Computed values

1. MgAgZn<sub>2</sub>Te<sub>4</sub> (Ama2, orthorhombic): HSE06 hybrid DFT theoretical band gap 0.00 eV
2. Pd<sub>2</sub>AuAgSn<sub>4</sub> (P-3m1, trigonal): DFT (PBEsol) density of states within about 0.2 eV of the Fermi level 0.376 states/eV per atom
3. TiTaFeCo (F-43m), -2% biaxial strain in the (001) plane: DFT (PBEsol) orbital moment of the most magnetic element 0.053 μB, energy relative to the unstrained cell 11.21 meV/atom, mean in-plane stress, positive in tension -5.690 GPa
4. Zr<sub>2</sub>AuAl<sub>3</sub> (R-3m, rhombohedral): DFT (PBEsol) density of states within about 0.2 eV of the Fermi level 0.724 states/eV per atom
5. ordered Ba<sub>0.5</sub>Sr<sub>0.5</sub>WO<sub>4</sub> (I-4, tetragonal): TPSS volume 16.1 Å³/atom
6. In2AsSb (Cm): MACE-MPA-0 (machine-learned potential) energy relative to the Pmc21 order 9.970 meV/atom
7. SrCuSe<sub>2</sub> (Cmcm, orthorhombic): r2SCAN meta-GGA density of states within about 0.2 eV of the Fermi level 0.143 states/eV per atom
8. CoNi3Se4 (P-43m): MACE-MPA-0 (machine-learned potential) (remark: without LO-TO splitting) highest zone-center phonon 240 cm-1
9. AsInS<sub>2</sub> (R3m, rhombohedral): DFT-LDA (remark: doubtful: it relaxed to a cell whose proportions differ from the given one's by over 8%; without LO-TO splitting) highest zone-center phonon 262 cm-1
10. C<sub>14</sub>H<sub>12</sub>Cl<sub>6</sub>Si<sub>2</sub> (P-1, triclinic), +1.5% isotropic strain within the (001) plane: HSE06+D3 (remark: doubtful: two programs disagree under rVV10) electron effective mass 2.29 m_e
11. LaYO<sub>3</sub> (Imma, orthorhombic): HSE06 hybrid DFT theoretical band gap 5.27 eV
12. AuPd2In2 (I4mm): HSE06 hybrid DFT formation energy -0.36 eV/atom
13. BaNiSe3 (P63/mmc): DFT (PBEsol) formation energy -0.90 eV/atom
14. Sr<sub>4</sub>CuAuAs<sub>2</sub> (P4/mmm, tetragonal): r2SCAN meta-GGA formation energy -0.90 eV/atom
15. NbCo<sub>3</sub> (I4/mmm, tetragonal), pressure: 3 GPa: MACE-MPA-0 (machine-learned potential) volume 12.2 Å³/atom
16. TiSi2-type TiGe<sub>2</sub>, +3% strain along [100], no Poisson relaxation: r2SCAN+rVV10 density of states within about 0.2 eV of the Fermi level 0.335 states/eV per atom, energy relative to the unstrained cell 10.02 meV/atom, uniaxial stress, positive in tension 6.642 GPa
17. YHfFe<sub>2</sub>CGe<sub>2</sub> (Cm, monoclinic), pressure: 5 GPa: DFT (PBEsol) volume 14.1 Å³/atom
18. C<sub>18</sub>H<sub>14</sub>O<sub>2</sub>S<sub>2</sub> (P-1, triclinic), pressure: 2 GPa: HSE06+D3(BJ) theoretical smallest direct gap 1.529 eV, hole mass (harmonic mean over directions) 1.341 m_e
19. Al<sub>4</sub>B<sub>3</sub>As<sub>7</sub> (Imm2, orthorhombic): DFT (PBEsol) lowest optical phonon at the zone centre (negative if imaginary) 59.57 cm⁻¹
20. Au<sub>5</sub>SnAs<sub>2</sub> (Immm, orthorhombic): DFT (PBEsol) formation energy 0.08 eV/atom
21. ScAl3N4 (P-43m): TASK onset of strong absorption (10 per μm) 5.342 eV, reflectance at 589 nm 12.98 %, refractive index at 589 nm 2.126, extinction coefficient at 589 nm 0.000, refractive index at 193 nm 2.708, extinction coefficient at 193 nm 1.236
22. Mn3IrRhTe8 (Cm), at 4 GPa: HSE06 hybrid DFT (remark: doubtful: it relaxed to a cell whose proportions differ from the given one's by over 8%) magnetic moment 0.87 μB/atom
23. ZnSe (P6<sub>3</sub>/mmc, hexagonal): DFT-LDA volume 18.4 Å³/atom [observed: ZnSe (F-43m): volume 22.76 Å³/atom (diffraction)]
24. KrF<sub>3</sub> (P2<sub>1</sub>/c, monoclinic), pressure: 0.5 GPa: HSE06+D3(BJ) volume 16.8 Å³/atom